Calculated properties

- cubic ZrO2: DFT (PBEsol) density 6.290 g/cm³, mean distance to the nearest neighbour 2.194 Å, lattice constant a 5.067 Å, mean distance from Zr to its 6 nearest neighbours 2.194 Å [lab value: density = 5.9 g/cm³ (cubic, stabilised with CaO), a = 5.09 Å (fluorite, 298 K)]
- Hf2 S1 Se1 Te4 Zr1 [Cm, #8]: r2SCAN+D3(BJ) density 6.804 g/cm³, mean distance to the nearest neighbour 2.708 Å, lattice constant a 20.13 Å, lattice constant b 3.888 Å, lattice constant c 6.675 Å, β of the conventional cell 91.39 °
- Co1 Ga1 Mn1 N1 Zn1 [Pmmm, #47]: DFT (PBE) density 7.197 g/cm³, mean distance to the nearest neighbour 2.103 Å, mean distance from Mn to its 2 nearest neighbours 1.985 Å, mean distance from Zn to its 2 nearest neighbours 2.031 Å
- otavite (CdCO3) [R-3c]: DFT (PBEsol) density 4.983 g/cm³, mean distance to the nearest neighbour 1.495 Å, lattice constant a 4.960 Å, lattice constant c 16.18 Å, mean distance from Cd to its 6 nearest neighbours 2.297 Å [lab value: density = 5.026 g/cm³ (hexagonal), a = 4.92, c = 16.296 Å (X-ray powder diffraction)]
- ZrTaC2 [P4/mmm]: DFT (PBE) density 10.22 g/cm³, mean distance to the nearest neighbour 2.281 Å, mean distance from Ta to its 6 nearest neighbours 2.292 Å, mean distance from Zr to its 6 nearest neighbours 2.292 Å
- Al3 As6 Ga3 In2 N2 [C2, #5]: DFT (PBE) density 4.853 g/cm³, mean distance to the nearest neighbour 2.233 Å, lattice constant a 7.913 Å, lattice constant b 11.04 Å, lattice constant c 7.816 Å, β of the conventional cell 90.00 °
- Al1 In1 N7 Sc4 Y1 [Cm, #8]: DFT (PBEsol) density 5.261 g/cm³, mean distance to the nearest neighbour 2.183 Å, lattice constant a 13.90 Å, lattice constant b 3.203 Å, lattice constant c 7.757 Å, β of the conventional cell 111.6 °
- Ir1 Ru3 Se8 [R-3, #148]: DFT (PBEsol) density 8.985 g/cm³, mean distance to the nearest neighbour 2.451 Å, lattice constant a 8.387 Å, lattice constant c 10.26 Å, mean distance from Ru to its 6 nearest neighbours 2.451 Å, mean distance from Ir to its 6 nearest neighbours 2.481 Å
- Al1 Be1 Co2 [Fm-3m, #225]: DFT (PBEsol) density 6.422 g/cm³, mean distance to the nearest neighbour 2.346 Å, lattice constant a 5.419 Å, mean distance from Be to its 8 nearest neighbours 2.346 Å, mean distance from Al to its 8 nearest neighbours 2.346 Å
- Al1 In3 N4 [P3m1, #156]: DFT (PBE) density 6.073 g/cm³, mean distance to the nearest neighbour 2.069 Å, lattice constant a 3.457 Å, lattice constant c 11.29 Å, mean distance from Al to its 4 nearest neighbours 2.017 Å, mean distance from In to its 4 nearest neighbours 2.153 Å
- Al2GaAs3 [Cmc21]: DFT (PBE) density 4.093 g/cm³, mean distance to the nearest neighbour 2.478 Å, lattice constant a 12.13 Å, lattice constant b 7.003 Å, lattice constant c 6.654 Å, mean distance from Ga to its 4 nearest neighbours 2.489 Å
- Al2 As1 Ga1 P1 Sb1 [P1, #1]: DFT (r2SCAN) density 4.067 g/cm³, mean distance to the nearest neighbour 2.435 Å, lattice constant a 7.047 Å, lattice constant b 7.054 Å, lattice constant c 7.059 Å, mean distance from As to its 4 nearest neighbours 2.468 Å
- Pt9Ga2Sn [P-3m1]: DFT (PBEsol) density 18.37 g/cm³, mean distance to the nearest neighbour 2.750 Å, lattice constant a 5.561 Å, lattice constant c 6.798 Å, mean distance from Ga to its 12 nearest neighbours 2.770 Å, mean distance from Sn to its 12 nearest neighbours 2.796 Å
- Cd1 Mg3 O6 Zn2 [P1, #1]: DFT (PBEsol) density 4.562 g/cm³, mean distance to the nearest neighbour 1.985 Å, lattice constant a 5.746 Å, lattice constant b 5.751 Å, lattice constant c 6.191 Å, mean distance from Zn to its 4 nearest neighbours 1.999 Å
- As1 Ba1 Co2 O8 P1 [R3, #146]: DFT (PBE) density 4.782 g/cm³, mean distance to the nearest neighbour 1.803 Å, lattice constant a 4.903 Å, lattice constant c 24.48 Å, mean distance from As to its 4 nearest neighbours 1.732 Å, mean distance from P to its 4 nearest neighbours 1.561 Å
- Mg2CuAg3 [R-3m]: DFT (LDA) density 7.155 g/cm³, mean distance to the nearest neighbour 2.691 Å, lattice constant a 5.356 Å, lattice constant c 12.21 Å, mean distance from Cu to its 6 nearest neighbours 2.556 Å, mean distance from Ag to its 6 nearest neighbours 2.637 Å
- Co1 Ge2 Pd1 Pt2 Si2 [I4mm, #107]: DFT (PBEsol) density 11.12 g/cm³, mean distance to the nearest neighbour 2.413 Å, lattice constant a 4.779 Å, lattice constant c 9.899 Å, mean distance from Pd to its 6 nearest neighbours 2.536 Å, mean distance from Co to its 6 nearest neighbours 2.466 Å
- Ba3 Cd1 In1 Sb4 [Cm, #8]: DFT (PBE) density 5.691 g/cm³, mean distance to the nearest neighbour 3.183 Å, lattice constant a 17.88 Å, lattice constant b 5.041 Å, lattice constant c 7.839 Å, β of the conventional cell 111.5 °
- Al2 Ga1 O6 Sc1 [P21/c, #14]: DFT (PBE) density 4.340 g/cm³, mean distance to the nearest neighbour 1.849 Å, lattice constant a 7.941 Å, lattice constant b 5.028 Å, lattice constant c 5.093 Å, β of the conventional cell 95.21 °
- Br3 Cl3 Cs1 Pd1 Rb1 [C2, #5]: DFT (r2SCAN) density 3.972 g/cm³, mean distance to the nearest neighbour 2.681 Å, lattice constant a 10.20 Å, lattice constant b 10.43 Å, lattice constant c 7.303 Å, β of the conventional cell 133.8 °
- As1 In4 P2 Sb1 [Amm2, #38]: DFT (PBE) density 5.027 g/cm³, mean distance to the nearest neighbour 2.642 Å, lattice constant a 4.368 Å, lattice constant b 8.760 Å, lattice constant c 12.39 Å, mean distance from Sb to its 4 nearest neighbours 2.795 Å
- Ga2 N5 Sb1 Sc1 Y1 [Imm2, #44]: DFT (PBEsol) density 5.356 g/cm³, mean distance to the nearest neighbour 2.081 Å, lattice constant a 3.391 Å, lattice constant b 3.424 Å, lattice constant c 24.84 Å, mean distance from Sc to its 4 nearest neighbours 2.089 Å
- Ge3 Pb1 Si2 Sn6 [C2, #5]: DFT (PBE) density 5.361 g/cm³, mean distance to the nearest neighbour 2.674 Å, lattice constant a 13.99 Å, lattice constant b 6.279 Å, lattice constant c 8.863 Å, β of the conventional cell 108.3 °
- Nb1 Re2 Si8 Ta1 [P-1, #2]: DFT (PBE) density 8.684 g/cm³, mean distance to the nearest neighbour 2.634 Å, lattice constant a 4.576 Å, lattice constant b 6.455 Å, lattice constant c 6.497 Å, mean distance from Nb to its 10 nearest neighbours 2.649 Å